First-principles data

compound  symmetry  case  method  remark  maximum zone-center phonon frequency (no LO-TO splitting) [1/cm]  experiment
MoZrN  P4/nmm  P = 4 GPa  HSE06  without LO-TO splitting  586  -
B₄PAsSb₂  Amm2  ε_biax = -0.75% in the (010) plane  r²SCAN  without LO-TO splitting  709  -
CdSbSe3  R-3  -  rVV10  without LO-TO splitting  228  -
alpha-PbO2-type germanium dioxide  -  strained +1.5% in shear between [010] and [100]  PBEsol  without LO-TO splitting  785  unstrained GeO2 (rutile-type, P42/mnm): highest zone-centre phonon 873 cm⁻¹ (300 K, micro-Raman spectroscopy)
LaNaTe₂  R3̄m  -  r²SCAN  without LO-TO splitting  156  -
MgHg6Te7  R3m  +0.8% uniaxial strain along [0001]  PBEsol  without LO-TO splitting  251  -
CaLi₄Sb₂  R3̄m  -  PET-OMat-S+D3(BJ) (machine-learned potential)  without LO-TO splitting  424  -
Sn₂InNi₃  P6/mmm  ε_biax = -1.5% in the (0001) plane  SG4  without LO-TO splitting  274  -
WMoRuNi  Pmm2  -  PBEsol  without LO-TO splitting  243  -
LiHgBiF6  P3  +0.5% uniaxial strain along [0001]  r²SCAN  without LO-TO splitting  415  -
Al₂Pt₂AgLa  Cccm  -  r²SCAN  without LO-TO splitting  366  -
WNb3Si3Ge  Pm  -  PET-OMat-S (machine-learned potential)  without LO-TO splitting  412  -
WSc₅YO₁₂  P1  ε_biax = -2% in the (001) plane  PBEsol  without LO-TO splitting  836  -
strontium metaphosphate (SrP₂O₆)  C2/m  -  r²SCAN  without LO-TO splitting  1026  -
K₂CsAsO₄  I4̄2m  P = 5 GPa  r²SCAN+D4  without LO-TO splitting  822  -
NbGaBa₂O₆  I4/mmm  with the lattice vectors of Sr₂GaNbO₆  PBEsol  without LO-TO splitting  841  -
AlCuPt₂  Pmmm  -  PET-OMAD-S (machine-learned potential)  without LO-TO splitting  292  -
Al₂GaBSb₄  P3m1  -  PBEsol  without LO-TO splitting  527  -
RbCsHOCl  P1  ε_biax = +0.75% in the (001) plane  GAM  without LO-TO splitting  3864  -
ordered In₀.₂Ga₀.₆Al₀.₂P  R3m  with the lattice vectors of InGa₃AlAs₅  PBEsol  without LO-TO splitting  391  -
AgCoBa₂C  P4/mmm  P = 6 GPa  r²SCAN  without LO-TO splitting  749  -
Si₂C₃  I4̄m2  P = 5 GPa  r²SCAN  without LO-TO splitting  1049  -
BiInO3  Pna21  +1.5% biaxial strain in the (010) plane  HSE06  without LO-TO splitting  598  -
ZnLiSBr  P3m1  -  PET-OMat-S (machine-learned potential)  without LO-TO splitting  375  -
InPt₂Zn  Pmm2  -  MACE-MPA-0 (machine-learned potential)  without LO-TO splitting  177  -
CoHf₄  I4/m  P = 6 GPa  PBEsol  without LO-TO splitting  174  -
SrCaBr2  R-3m  -1.5% uniaxial strain along [1-100]  PBEsol  without LO-TO splitting  163  -
PtCo₂Nb  Fm3̄m  -  r²SCAN  without LO-TO splitting  218  -
PtNiMo₂Ti₈  I4/mmm  ε_biax = +0.75% in the (100) plane  EAM (force field)  without LO-TO splitting  290  -
Ti₂Hf  P6/mmm  with the lattice vectors of HfZr₂  PET-OMat-S (machine-learned potential)  without LO-TO splitting  125  -
Al₂AgTi  P4/mmm  -  r²SCAN  without LO-TO splitting  298  -
ordered Si₀.₅Sn₀.₅  P6₃mc  ε_biax = +1% in the (0001) plane  GFN1-xTB (tight binding)  without LO-TO splitting  355  -